Calculated properties

Calculations on KLaTi2O6 in Amm2 with PET-OMAD-S (machine-learned potential) yield a volume of 12.0 Å³/atom.
Calculations on hcp Ti ([0001]–[1-100] shear strain: +5.4%) with DFT-r2SCAN (remark: doubtful: differences from other cells or methods may come from unequal k-meshes, smearings or other settings; without LO-TO splitting) yield a top optical phonon of 179 cm-1.
Calculations on ScInN2 in R-3m (-2.25% uniaxial strain along [0001], other dimensions held) with DFT-PBEsol yield a static permittivity of 38.6.
Calculations on Ag2InSn in P3m1 (+2% biaxial (0001) strain at constant perpendicular cell length) with DFT-PBEsol yield an energy relative to the unstrained cell of 6.566 meV/atom and a mean in-plane stress, positive in tension of 2.453 GPa.
Calculations on In6SbAs2P3 in P31m (+2% biaxial (0001) strain at constant perpendicular cell length) with PET-MAD-S 1.6 (machine-learned potential) (remark: without LO-TO splitting) yield a top optical phonon of 289 cm-1.
With DFT-PBEsol, we obtain for SnPb4SSe4 in C2/m a mean distance from the Pb site to its 6 nearest neighbours of 3.026 Å.
With HSE06@PBE, we obtain for PbCdTe2 in R3m a theoretical band gap of 1.42 eV.
Calculations on Ag2AuIn3Sn2 in Pm (fixed Ag2CuIn3Sn2 cell) with DFT-PBE yield a mean distance to the nearest neighbour of 2.819 Å and a mean distance from the Au site to its 7 nearest neighbours of 2.845 Å.
Calculations on PbC3 in P-4m2 with DFT-PBE yield a density of states within about 0.2 eV of the Fermi level of 0.378 states/eV per atom and a mean Fermi velocity of 6.512 10⁵ m/s.
With DFT-PBEsol, we obtain for SnGe2SeTe2 in P3m1 (biaxially strained by -0.75% in the (0001) plane) a lattice constant a of 4.140 Å, a lattice constant c of 10.51 Å, a density of 6.370 g/cm³, a mean distance to the nearest neighbour of 2.831 Å, a shortest distance from Te to its first shell of neighbours of 2.830 Å and a longest distance from Te to its first shell of neighbours of 3.092 Å.
With DFT-PBEsol, we obtain for SrCaTi2O6 in I-42m (biaxially strained by +0.8% in the (001) plane) a volume of 11.6 Å³/atom.
With DFT-PBE, we obtain for MgCuPCl in Pmm2 (at 6 GPa) a lattice constant a of 3.245 Å, a lattice constant b of 4.077 Å, a lattice constant c of 5.939 Å, a density of 3.261 g/cm³, a mean distance to the nearest neighbour of 2.299 Å and a shortest distance from Mg to its first shell of neighbours of 2.398 Å.
With optB88-vdW, we obtain for PtSeTe in P3m1 a volume of 24.2 Å³/atom.
Calculations on Sn3SiO8 in Cmmm (+3% uniaxial strain along [001]) with rigid-ion Morse (force field) yield a volume of 11.1 Å³/atom.
Calculations on RbLiTa2O6 in Pmm2 (+2% uniaxial deformation along [100]) with DFT-PBE (remark: doubtful) yield a hole mass (harmonic mean over directions) of 1.777 m_e.
With PW91, we obtain for LaNiHgSi in Cmmm (remark: doubtful: it includes the strain energy of another functional's geometry) an energy of formation of -0.51 eV/atom.
Calculations on Sc2GaAlO6 in P-6m2 with TPSS (remark: doubtful: it includes the strain energy of another functional's geometry) yield an energy of formation of -3.05 eV/atom.
Calculations on KNaTa2S6 in P4/mmm with DFT-PBE yield a theoretical band gap of 0.00 eV.
Calculations on BiSbS3 in R3m with B3PW91 yield a theoretical smallest direct gap of 1.204 eV.
Calculations on In6NP3Sb2 in P3m1 (-2.4% uniaxial strain along [1-100]) with DFT-r2SCAN yield a mean transverse strain of 0.759 %.
Calculations on RbYS2 in R-3m (+1% biaxial strain in the (11-20) plane) with GW (G0W0 from PBE) yield a theoretical band gap of 3.85 eV. Experimentally, RbYS2 (R-3m) has a band gap of 4.04 eV (doped, band edge in photoluminescence excitation).
With DFT-PBEsol, we obtain for TiIn in P4/mmm a volume of 18.4 Å³/atom.
Calculations on Zn5SSe2Te2 in R3m with r²SCAN+D3(BJ) yield an energy of formation of -0.70 eV/atom.
Calculations on Ba3SnTi2O9 in Cmm2 with SevenNet-0+D3(BJ) (machine-learned potential) yield a lowest optical phonon at the zone centre (negative if imaginary) of 86.74 cm⁻¹.
Calculations on FeNiP2Br2 in Pm (biaxially strained by -1.2% in the (001) plane) with DFT (LDA) yield a density of states within about 0.2 eV of the Fermi level of 0.539 states/eV per atom.
Calculations on SbSBr in Pnma (+2.4% biaxial strain in the (100) plane) with PBE+D3(BJ) yield a theoretical smallest direct gap of 1.729 eV. In the lab, unstrained SbSBr (Pnma) shows a band gap of 2.2 eV (single crystal, photoconductivity spectrum).
Calculations on AgBiSbI in R3m with r²SCAN+D4 (remark: doubtful: the gap is so narrow that the bands may be inverted) yield a mean electron mass of 0.23 m_e.
With DFT-r2SCAN, we obtain for Sn3SiGe4 in P-43m (remark: doubtful: it includes the strain energy of another functional's geometry) an energy of formation of 0.06 eV/atom.
With LDA (VWN), we obtain for TaMo2N3 in P63/mmc (remark: doubtful: it includes the strain energy of another functional's geometry) an energy relative to the P-6m2 order of 0.482 meV/atom.
With PBE0, we obtain for Cd2SSe in P3m1 (biaxially strained by -1.2% in the (0001) plane) a theoretical smallest direct gap of 2.076 eV.
Calculations on Pb3Hf2TiO9 in P4/mmm with DFT-r2SCAN yield a volume of 13.4 Å³/atom.
Calculations on Ca2PbBr6 in P-3m1 with DFT-PBE yield an elastic constant C13 of 29.03 GPa, an elastic constant C33 of 36.33 GPa and an elastic constant C44 of 19.02 GPa.